formula	space group	system	functional	remark	volume [Å³ per atom]	lab value
SiGeS4	P1	-	r²SCAN	-	23.2	-
La2Cu2O5	Pbam	-1.2% biaxial strain in the (001) plane	PBEsol	-	11.8	unstrained La2Cu2O5 (Pbam): volume = 12.53 Å³/atom (diffraction)
LiNbO2	P63/mmc	-	PBEsol	-	9.4	volume = 9.66 Å³/atom (diffraction)
Li7Al	P-1	-	r²SCAN	-	18.6	-
Lu2C	R-3m	-	r²SCAN	-	20.6	-
BaTl2O4	Cmcm	under uniaxial strain of +1.5% in the [001] direction	r²SCAN	-	15.8	-
Zn3Bi2	P-3m1	-	PBEsol	-	23.4	-
IrCr2AsO8	Cmmm	-	r²SCAN	doubtful	9.9	-
Pb2SnZnS4	Pm	under 4 GPa	HSE06	-	24.9	-
Ca2CrP3	P-1	-2% (001) biaxial strain	PET-OMAD-S (machine-learned potential)	-	18.4	-
TiVO4	Pmc21	-	CHGNet 0.3.0 (machine-learned potential)	-	11.6	-
MgCd3O4	Cmmm	atomic ordering with Cmmm symmetry	SevenNet-0 (machine-learned potential)	-	12.8	-
MoN	Pnma	-	PBEsol	-	9.8	MoN (P63mc): volume = 10.01 Å³/atom (diffraction)
Zr6O3N	R-3	-	SevenNet-l3i5 (machine-learned potential)	-	14.5	-
Sc3Zr2Co2	C2/m	-	MACE-MPA-0 (machine-learned potential)	-	19.6	-
SrMnWO6	P312	-	BEEF-vdW	-	13.9	-
Nb3FeCu	Fmmm	-	PET-OMat-S (machine-learned potential)	-	16.2	-
NiPdSi	P4/nmm	-	r²SCAN	-	13.8	-
Pb4Sn2S3Se3	Cm	-	PET-OMAD-S (machine-learned potential)	-	26.4	-
stannite Cu2CdGeSe4	I-42m	under uniaxial strain of +2.4% in the [110] direction	PBEsol	-	22.8	-
PuB12	Fm-3m	under uniaxial strain of +1% in the [001] direction	PBEsol	-	7.9	-
GdPd3B	Pm-3m	-	PBEsol	-	15.6	volume = 14.25 Å³/atom (diffraction)
Ni6CuAgGa4	I4/mmm	+2% biaxial strain in the (100) plane	PET-MAD-S 1.6 (machine-learned potential)	-	12.4	-
HfZnGa	P63/mmc	-	PET-OMat-S (machine-learned potential)	-	17.0	-
Cu4LiAl	C2/m	-	PBEsol	-	11.9	-
Na2CN2	C2/m	+2% (001) biaxial strain	r²SCAN	-	13.0	-
FeS6F2	P-1	spins alternating (001) planes	r2SCAN+rVV10	-	18.3	-
C3H5N9	P-1	-	r2SCAN+D3(BJ)	-	9.6	volume = 9.92 Å³/atom (150 K, diffraction)
InGaO3	P61	under uniaxial strain of -1% in the [0001] direction	PBEsol	-	15.8	unstrained InGaO3 (P63/mmc): volume = 11.42 Å³/atom (diffraction)
NiSb4Te7	P-3m1	under 4 GPa	r2SCAN+rVV10	-	27.4	-
Hf2ZrSiC4	P3m1	P3m1 ordering, 20% unlike pairs	HSE06	-	14.6	-
BaZrTi2O7	C2	-	r²SCAN	-	15.3	-